First-principles data

Si5C3Ge2 (I-4m2, no. 119), at p = 3 GPa; PBE; volume: 13.8 Å³ per atom
MgSnGe2O4 (Cm); LDA; volume: 13.1 Å³ per atom
Hf2NTe (Pmm2, no. 25); PBE; volume: 18.1 Å³ per atom
AuBiCl4 (Cmmm, no. 65), at p = 3 GPa; PBE+D3(BJ); volume: 26.4 Å³ per atom
hexagonal Li3P (P63/mmc, no. 194); PBE; volume: 14.6 Å³ per atom [experiment: volume = 14.63 Å³/atom (167 K, diffraction)]
GeSiCSn (Cm), +0.5% uniaxial strain along [001]; PBE; volume: 18.9 Å³ per atom
MgZn5O6 (P3m1, no. 156); PET-MAD-S 1.6 (machine-learned potential); volume: 11.8 Å³ per atom
Ti2CN (R-3m), +1.5% biaxial strain in the (0001) plane; LDA; volume: 9.6 Å³ per atom
ordered In0.5Al1.5O3 (Cm, no. 8); PBE; volume: 10.7 Å³ per atom
Hf2ZrTiO8 (I-42m), +3% biaxial strain in the (001) plane; MACE-MPA-0 (machine-learned potential); volume: 11.7 Å³ per atom
Pd; rev-vdW-DF2; volume: 15.1 Å³ per atom [experiment: volume = 14.71 Å³/atom (diffraction)]
Nd2CoO4 (Fmmm); MACE-MPA-0 (machine-learned potential) (remark: not the ground state); volume: 13.2 Å³ per atom